NaIrSe2 (space group R-3m)
functional: HSE
mean electron effective mass: 0.30 m_e

Cd3 Sn1 (space group Pm-3m)
functional: HISS
volume: 23.4 Å³/atom

Mg1 O5 Zn4 (space group I4/mmm)
functional: OFR2
remark: doubtful: it includes the strain energy of another functional's geometry
formation energy: -1.67 eV/atom

WSnSe3Te (space group P3m1)
functional: OFR2
remark: doubtful: it includes the strain energy of another functional's geometry
formation energy: -0.19 eV/atom

rutile GeO2 (space group P42/mnm), applied [001]–[100] shear of +4.5%
functional: rigid-ion Morse (force field)
remark: without LO-TO splitting
highest zone-center phonon frequency: 978 cm-1
experiment: unstrained GeO2 (rutile, P42/mnm): highest zone-centre phonon = 870 cm⁻¹ (B2g Raman)

Ba3 Co1 N2 O1 (space group P4/mmm)
functional: HSE
volume: 21.8 Å³/atom

Sc2PSe (space group P4/mmm)
functional: GGA-PBEsol
density of states within about 0.2 eV of the Fermi level: 0.368 states/eV per atom
mean Fermi velocity: 6.618 10⁵ m/s
shear modulus (Hill average): 64.38 GPa
Young's modulus (Hill average): 158.9 GPa
elastic constant C11: 179.4 GPa
elastic constant C12: 89.83 GPa

N (space group C2/c)
functional: r2SCAN+D3(BJ)
lowest optical phonon at the zone centre (negative if imaginary): 54.85 cm⁻¹

rock-salt CsF, (001) plane strained biaxially by +2.25%
functional: GGA-PBEsol
remark: without LO-TO splitting
highest zone-center phonon frequency: 130 cm-1
experiment: CsF (Fm-3m): highest zone-centre phonon = 127 cm⁻¹ (film, far-infrared transmission)

Bi2 In2 Se5 (space group P-3m1), (0001) plane strained biaxially by -4.5%
functional: rVV10
energy relative to the unstrained cell: 26.81 meV/atom
mean in-plane stress, positive in tension: -3.423 GPa

Ca1 Mg1 Se2 (space group Cmcm)
functional: TM
volume: 25.0 Å³/atom

Ca2 Cd1 O6 Te1 (space group R3)
functional: CHGNet 0.3.0+D3(BJ) (machine-learned potential)
volume: 13.3 Å³/atom

In2SeBr4 (space group I4/mmm)
functional: GGA-PBEsol
elastic Debye temperature: 129.5 K

perovskite LaInO3, uniaxial strain ∥ [100]: -2.25%
functional: r²SCAN
static dielectric constant: 25.2
experiment: unstrained LaInO3 (orthorhombic perovskite, Pnma): static permittivity = 23.7 (single crystal)

Ca1 O6 Pb2 Ru1 (space group R-3)
functional: AM05+SOC
net magnetic moment: 0.13 μB/atom

Sn3TiS7Te (space group P3m1)
functional: r2SCAN+D3(BJ)
remark: without LO-TO splitting
highest zone-center phonon frequency: 365 cm-1

Al1 Ga2 Ge2 Ir1 Sc3 (space group Amm2)
functional: LDA
density of states within about 0.2 eV of the Fermi level: 0.295 states/eV per atom

Gd1 O4 Ta1 (space group P2/c), (001) plane strained biaxially by -2%
functional: r2SCAN0
net magnetic moment: 1.17 μB/atom
experiment: unstrained Gd1 O4 Ta1 (C2/c): saturation moment per atom = 1.147 μB (powder, saturating magnetisation at 2 K and 9 T)

Li3 P1 Se4 (space group I-42m)
functional: optPBE-vdW
hole mass (harmonic mean over directions): 1.060 m_e
shear modulus (Hill average): 10.78 GPa
Young's modulus (Hill average): 28.69 GPa
elastic constant C11: 40.49 GPa
elastic constant C12: 20.97 GPa

F6 In2 Mn1 Zn1 (space group Fm-3m), (110) plane strained biaxially by -2%
functional: r2SCAN+rVV10
largest spin moment on one atom: 4.379 μB
energy relative to the unstrained cell: 3.838 meV/atom
mean in-plane stress, positive in tension: -2.236 GPa

Ge1 Ni1 (space group P213)
functional: GGA-PBEsol
computed band gap: 0.00 eV

Ce2O2Te (space group P-3m1)
functional: TASK
density of states within about 0.2 eV of the Fermi level: 1.379 states/eV per atom
spin polarisation near the Fermi level: 100 %
largest spin moment on one atom: 0.920 μB

Mg3NiO4 (space group Pm-3m)
functional: SCAN+rVV10
net magnetic moment: 0.00 μB/atom

Ga1 V2 (space group I4/mmm)
functional: r²SCAN
volume: 13.7 Å³/atom

Al3 Cu2 Ni1 (space group P-3m1)
functional: HSE
density of states within about 0.2 eV of the Fermi level: 0.146 states/eV per atom

SrZrSO6 (space group P312), +1.2% shear strain between [11-20] and [0001]
functional: PET-OMat-S (machine-learned potential)
energy relative to the unstrained cell: 0.203 meV/atom
shear stress: 0.431 GPa

InGa2 (space group C2/m)
functional: GGA-PBEsol
volume: 20.4 Å³/atom

Ga5 In1 Sb6 (space group P-4m2)
functional: r²SCAN
lowest optical phonon at the zone centre (negative if imaginary): 37.00 cm⁻¹
mean lattice thermal conductivity at 300 K: 17.01 W/(m K)
lattice thermal conductivity across the c axis at 300 K: 18.95 W/(m K)
lattice thermal conductivity along the c axis at 300 K: 13.13 W/(m K)
mean lattice thermal conductivity at 300 K with a single isotope of each element: 17.26 W/(m K)

Al2 B1 La1 Pt2 (space group P4/mmm)
functional: r²SCAN
density: 9.329 g/cm³
mean distance to the nearest neighbour: 2.426 Å
lattice constant a: 4.335 Å
lattice constant c: 5.626 Å
mean distance from the Pt site to its 2 nearest neighbours: 2.167 Å

P1 W1 (space group P63/mmc), initial structure: wurtzite
functional: GGA-PBEsol
density of states within about 0.2 eV of the Fermi level: 0.932 states/eV per atom
mean Fermi velocity: 4.112 10⁵ m/s
Drude plasma energy (mean over directions): 5.838 eV
Drude plasma energy (in the basal plane): 5.604 eV
Drude plasma energy (along c): 6.280 eV
resistivity times mean free path, ρλ (mean over directions): 7.706 10⁻¹⁶ Ω m²

Ca4 Ge1 Se5 (space group I4)
functional: GGA-PBEsol
hole mass (harmonic mean over directions): 0.518 m_e
shear modulus (Hill average): 32.95 GPa
Young's modulus (Hill average): 81.22 GPa
elastic constant C11: 113.5 GPa
elastic constant C12: 26.91 GPa

Al3 As5 Ga2 (space group Cm), uniaxial strain ∥ [100]: -2.4%
functional: SevenNet-0 (machine-learned potential)
volume: 23.3 Å³/atom